DFT results

Crystal	Space group	Case	Functional	Volume per atom [Å³ per atom]	measured
Ta$_{5}$TiC$_{6}$	C2/m	+2.4% biaxial strain in the (001) plane	SevenNet-0 (machine-learned potential)	11	-
Nd₂HgGeO₆	P4/mmm	-	MACE-MPA-0 (machine-learned potential)	14	-
MgZnF$_{4}$	Cmmm	-0.75% biaxial strain in the (001) plane	revPBE	12	-
AlGa4PAs4	Cm	-	GGA-PBE	23	-
Pb$_{2}$SSe	R$\bar{3}$m	at 2 GPa	LDA	25	-
PtCu$_{5}$Al$_{2}$	R$\bar{3}$m	-	PET-OMat-S (machine-learned potential)	13	-
TiNb7N8	Cmmm	-	r²SCAN	11	-
Zn$_{2}$PCl	P3m1	-	LDA	21	-
Hf2ZrCN	R3m	-1% biaxial strain in the (0001) plane	GGA-PBEsol	14	-
Ni$_{5}$CdO$_{8}$	P1	-	PBE+U	11	-
Pb$_{2}$SnS$_{4}$	Ama2	-	AM05	26	-
GeSi$_{2}$O$_{6}$	C222	-	MACE-MPA-0+D3(BJ) (machine-learned potential)	15	-
VTaO$_{4}$	Cmmm	at 15 GPa	MACE-MPA-0 (machine-learned potential)	11	-
GaAlSb$_{2}$	P3m1	+2% biaxial strain in the (11-20) plane	MACE-MPA-0 (machine-learned potential)	31	-
wurtzite ZnS	P63mc	-2% uniaxial strain along [11-20]	Stillinger-Weber (force field)	20	unstrained ZnS (P63mc): volume = 19.81 Å³/atom (diffraction)
Ge3Si8C	Cm	-	GGA-PBEsol	20	-
monoclinic zirconium(IV) oxide	-	+2% biaxial strain in the (001) plane	PET-OMat-S (machine-learned potential)	12	unstrained ZrO2 (P21/c): volume = 11.74 Å³/atom (diffraction)
SrCaZr2O6	I-42m	+2% uniaxial strain along [001]	GGA-PBEsol	13	-
Sc$_{2}$InN$_{3}$	C2/m	-	GGA-PBE	12	-
Sc3Zn2InO8	Cm	+1.5% biaxial strain in the (010) plane	MACE-MPA-0 (machine-learned potential)	13	-
lead zirconate titanate 50/50	I4/m	+1% biaxial strain in the (110) plane	GGA-PBEsol	13	-
FePtPdNi	Pmmm	+2% uniaxial strain along [010]	EAM (force field)	13	-
PbFe2SnO6	R3	-	GGA-PBE	12	-
SnSi$_{3}$O$_{8}$	C2	-	rigid-ion Morse (force field)	15	-